Computed values

At the DD-RSH-CAM level, a neutral S vacancy in Na2Nb2Se3S (space group P3m1) (32-atom cell) shows a computed widest gap near the Fermi level of 0.771 eV and a computed gap between filled and empty levels of 0.771 eV. At the r²SCAN level, the V_S^{×} defect (next to 1 Bi and 2 La) in Rb2LaBiS4 (space group P2/m, no. 10) (32-atom cell) shows a computed widest gap near the Fermi level of 1.188 eV and a computed gap between filled and empty levels of 1.188 eV. At the HISS level, the Sc_Y defect in a sheet of Y2CI2 (1 in 14) shows a computed widest gap near the Fermi level of 1.530 eV and a computed gap between filled and empty levels of 1.530 eV. At the r2SCAN+D3(BJ) level, TiMo2S3Se3 (space group Cm, no. 8) shows a computed widest gap near the Fermi level of 0.450 eV and a computed gap between filled and empty levels of 0.162 eV. According to HSE, the Sc_Y defect in rock-salt YN (space group Fm-3m, no. 225) (1 in 16) has a computed widest gap near the Fermi level of 1.102 eV and a computed gap between filled and empty levels of 1.102 eV. As measured, undoped YN (Fm-3m) has a band gap of 1.5 eV. According to HSE, the V_P^{×} defect (site 4 of 6) in ordered In0.375Ga0.625P (space group Pmm2, no. 25) (32-atom cell) has a computed widest gap near the Fermi level of 0.458 eV and a computed gap between filled and empty levels of 0.000 eV. At the WC level, the Ir_Mg defect in MgO2 (space group Pa-3, no. 205) (1 in 8) shows a computed widest gap near the Fermi level of 1.101 eV and a computed gap between filled and empty levels of 0.000 eV. Measurements on MgO2 (Pa-3) find an optical gap of 4.41 eV (nanostructure, UV-Vis absorption). At the HSE level, the V_S^{×} defect (site 4 of 4) in Mg2Zn3S4Se (space group Imm2, no. 44) (30-atom cell) shows a computed widest gap near the Fermi level of 2.793 eV and a computed gap between filled and empty levels of 2.793 eV. According to r²SCAN, C substituting for Zn in stannite Cu2ZnGeS4 (space group I-42m) (1 in 5) has a computed widest gap near the Fermi level of 0.288 eV and a computed gap between filled and empty levels of 0.000 eV. When undoped Cu2ZnGeS4 (stannite, I-42m) is measured, the band gap is 2.25 eV (300 K, direct). At the HSE level, InAl3B2P6 (space group P1) shows a computed widest gap near the Fermi level of 1.262 eV and a computed gap between filled and empty levels of 1.262 eV. According to TASK, HfSiC2 (space group P63mc, no. 186) has a computed widest gap near the Fermi level of 1.595 eV and a computed gap between filled and empty levels of 1.595 eV. At the GGA-PBEsol level, Cd5SeTe4 (space group I-4m2) (remark: doubtful: it relaxed to a cell whose proportions differ from the given one's by over 8%) shows a computed widest gap near the Fermi level of 0.543 eV and a computed gap between filled and empty levels of 0.543 eV. When Cd5SeTe4 (alloy, F-43m) is measured, the band gap is 1.43 eV (photoluminescence). At the HSE level, the P_Sb defect (site 3 of 4) in In3GaAl2Sb6 (space group Pmm2, no. 25) (1 in 24) shows a computed widest gap near the Fermi level of 0.864 eV and a computed gap between filled and empty levels of 0.864 eV. According to GGA-PBEsol, the Ga_In^{×} defect (site 3 of 3) in In3Ga2Al3As8 (space group Cm, no. 8) (48-atom cell) (remark: doubtful: it relaxed to a cell whose proportions differ from the given one's by over 8%) has a computed widest gap near the Fermi level of 0.231 eV and a computed gap between filled and empty levels of 0.231 eV. According to HSE, Mg substituting for Sb (site 1 of 2) in hexagonal GeSb4Te7 (space group P-3m1) (1 in 16) has a computed widest gap near the Fermi level of 0.565 eV and a computed gap between filled and empty levels of 0.000 eV. As measured, GeSb4Te7 (amorphous) has an optical gap of 0.5 eV (film, optical transmission). According to HSE, the N_O defect (1-fold site) in a sheet of ZrW2O8 (1 in 24) has a computed widest gap near the Fermi level of 2.111 eV, a computed gap between filled and empty levels of 2.111 eV, a net spin moment of the cell of 1 μB and a largest spin moment on one atom of 0.604 μB. According to r²SCAN, InAl2N2P (space group Cm, no. 8) has a computed widest gap near the Fermi level of 0.523 eV and a computed gap between filled and empty levels of 0.523 eV. At the DFT-LDA level, beta-FeSi2 shows a computed widest gap near the Fermi level of 0.707 eV and a computed gap between filled and empty levels of 0.707 eV. Measurements on it find a band gap of 0.88 eV (thermal gap, extrapolated to 0 K, intrinsic resistivity). At the DFT-LDA level, the Cd_In defect (site 3 of 4) in In4AlP4As (space group Imm2, no. 44) (1 in 12) shows a computed widest gap near the Fermi level of 0.631 eV and a computed gap between filled and empty levels of 0.000 eV. According to HSE, Pb substituting for Ge in Cs2GeSb2 (space group C2/c) (1 in 6) has a computed widest gap near the Fermi level of 0.856 eV and a computed gap between filled and empty levels of 0.856 eV. According to HSE, Ba2MgB2O6 (space group R-3m, no. 166) has a computed widest gap near the Fermi level of 6.607 eV and a computed gap between filled and empty levels of 6.607 eV. At the GGA-PBEsol level, the Al_In^{×} defect (site 1 of 2) in In2GaAl3P6 (space group C2, no. 5) (36-atom cell) shows a computed widest gap near the Fermi level of 1.457 eV and a computed gap between filled and empty levels of 1.457 eV. At the GGA-PBEsol level, a neutral O vacancy (site 7 of 8) in TiGeO4 (space group Cm) (36-atom cell) shows a computed widest gap near the Fermi level of 1.800 eV and a computed gap between filled and empty levels of 1.800 eV. At the DD-RSH-CAM level, the Au_Sn defect in 2H-SnS2 (1 in 9) (remark: doubtful: the k-mesh, or the interpolation on it, may be too coarse) shows a computed widest gap near the Fermi level of 0.391 eV, a net spin moment of the cell of 0.000 μB and a largest spin moment on one atom of 0.000 μB. As measured, undoped SnS2 (P-3m1) has a band gap of 2.2 eV (298 K, direct). According to DD-r2SCANH, the As_Se defect (next to 4 Zn) in Cd2Zn2SSe3 (space group P3m1, no. 156) (1 in 12) (remark: doubtful: the k-mesh, or the interpolation on it, may be too coarse) has a computed widest gap near the Fermi level of 1.755 eV. At the r²SCAN level, the P_S defect (site 2 of 3) in Cd6S5Se (space group C222, no. 21) (1 in 10) shows a computed widest gap near the Fermi level of 1.123 eV and a computed gap between filled and empty levels of 0.000 eV. At the HSE level, the V_O^{×} defect (site 3 of 3) in ordered Ge0.2Si0.8O2 (space group F222, no. 22) (30-atom cell) shows a computed widest gap near the Fermi level of 6.287 eV and a computed gap between filled and empty levels of 6.287 eV. At the HSE level, the Sb_Cd defect (site 1 of 3) in ordered Mg0.4Cd0.6Te (space group Cm, no. 8) (1 in 9) shows a computed widest gap near the Fermi level of 1.246 eV, a computed gap between filled and empty levels of 1.246 eV, a net spin moment of the cell of 1 μB and a largest spin moment on one atom of 0.480 μB. When Mg0.4Cd0.6Te (alloy, F-43m) is measured, the band gap is 2.35 eV (film, 5 K). At the HSE level, Cd5ZnS4Te2 (space group P3m1, no. 156) shows a computed widest gap near the Fermi level of 0.658 eV and a computed gap between filled and empty levels of 0.658 eV. According to TASK, SnHfSi2O7 (space group C2, no. 5) has a computed widest gap near the Fermi level of 4.299 eV and a computed gap between filled and empty levels of 4.299 eV. At the HSE level, the Hg_Mg^{×} defect (site 2 of 2) in Mg2Cd3HgS6 (space group Cm, no. 8) (36-atom cell) shows a computed widest gap near the Fermi level of 2.168 eV and a computed gap between filled and empty levels of 2.168 eV. At the HLE17 level, BaInVF6 (space group P3m1, no. 156) (remark: doubtful) shows a computed widest gap near the Fermi level of 2.817 eV.